Simulation summary

Task: estimate the PBEsol result for four-layer hexagonal BaRuO3 (remark: doubtful).
Answer: average DOS within approximately ±0.4 eV of the Fermi level 0.598 states/eV per atom

Q: What does SevenNet-l3i5 (machine-learned potential) give for TiMoN (#109) (under biaxial strain of -0.8% in the (001) plane)?
A: The mean atomic volume is 12.1 Å^3/atom.

Q: What does PBEsol give for HgSe (#186)?
A: The mean atomic volume is 29.0 Å^3/atom.
In experiments on HgSe (F-43m), the volume is 27.98 Å³/atom (diffraction).

Q: What does LDA give for a sheet of In2TaNbP4Cl4 (remark: doubtful)?
A: The VBM depth below vacuum is 6.35 eV.

Task: estimate the GLLB-SC result for Ta2O5 (#8).
Answer: computed VBM–CBM gap 5.54 eV
Measurements on Ta2O5 (phase not stated) find a band gap of 3.9 eV.

Task: estimate the PBE+D3(BJ) result for InGaSe2 (#160) (remark: without LO-TO splitting).
Answer: top zone-centre optical mode 263 1/cm

Q: What does PBE+D3(BJ) give for HfSiSe (#129) (remark: without LO-TO splitting)?
A: The top zone-centre optical mode is 341 1/cm.

Q: What does r2SCAN+D3(BJ) give for NbSSe (R3m) (remark: doubtful)?
A: The mean atomic volume is 20.8 Å^3/atom.

Task: estimate the PBE+D3(BJ) result for a sheet of In3GaTe4 (+1.5% biaxial strain in its plane).
Answer: EA 4.31 eV

Q: What does LDA give for YSc2Al3N6 (#12)?
A: The computed VBM–CBM gap is 0.86 eV.

Q: What does PET-OMat-S+D3(BJ) (machine-learned potential) give for Ga2O3 (#160)?
A: The mean atomic volume is 10.5 Å^3/atom.
When Ga2O3 (C2/m) is measured, the volume is 10.44 Å³/atom (273 K, diffraction).

Task: estimate the PBE result for MgCrO2 (R-3m) (remark: not the ground state).
Answer: magnetization M 0.66 μB/atom